B1 indium monophosphide by GGA-PBEsol → lattice parameter along the a axis 5.458 Å, mass density 5.955 g/cm^3, average distance from each atom to its closest neighbor 2.729 Å, shortest interatomic distance 2.729 Å [lab value: InP (zincblende, F-43m): density 4810 kg/m³, or 4.81 g/cm³ (298 K)]
ThCr2Si2-type BaRu2As2 (I4/mmm), (101) surface, 7.8 Å film by LDA → density of electronic states g(E) within roughly 0.2 eV on either side of the Fermi level 0.963 states/eV per atom
MgAl2O4 spinel (Fd-3m) by LDA → volume 9 Å³ per atom [lab value: volume 9.42 Å³/atom (diffraction)]
quartz-type germanium(IV) oxide by GGA-PBEsol → static dielectric constant ε_0 6 [lab value: GeO2 (P42/mnm): static permittivity 14.5 (single crystal, in the basal plane, infrared reflectance)]
YScSi2O7 (C2, no. 5) by GGA-PBEsol → mass density 3.759 g/cm^3, average distance from each atom to its closest neighbor 1.731 Å, lattice parameter along the a axis 6.689 Å, cell length b 8.675 Å, unit cell dimension c 4.695 Å, β (conventional cell) 101.6 deg
rock-salt lanthanum monoantimonide by rev-vdW-DF2 (remark: doubtful) → density of electronic states g(E) within roughly 0.2 eV on either side of the Fermi level 0.131 states/eV per atom
1T-tantalum disulphide by PBE+D3(BJ) → volume 18 Å³ per atom [lab value: TaS2 (Fmm2): volume 35.06 Å³/atom (diffraction)]
chalcopyrite silver selenogallate, (110) facet, 8.6 Å film by HSE06@PBE → computed E_g (direct) 2.232 eV [lab value: bulk AgGaSe2 (I-42d): band gap 1.83 eV]
ordered Ta0.5Nb0.5S0.5Se1.5 (P3m1, no. 156), neutral niobium vacancy defect (v_Nb), 24-atom cell, from the pure elements by PET-OMat-S (machine-learned potential) (remark: doubtful: it includes the strain energy of another functional's geometry) → E_form 4.8 eV
SrNbO3 (C2/m, no. 12), oxygen-site phosphorus (P_O) (4-fold site), 1 in 18 by SevenNet-0 (machine-learned potential) (remark: doubtful) → substitutional energy 4.5 eV
MnNbBr6 (P-31m, no. 162) by LDA (remark: doubtful) → density of electronic states g(E) within roughly 0.4 eV on either side of the Fermi level 0.397 states/eV per atom, spin polarisation in the vicinity of the Fermi level -31.11 %
monoclinic GaAlO3, (100) facet, 5.9 Å film by GGA-PBE → ionization potential 6.8 eV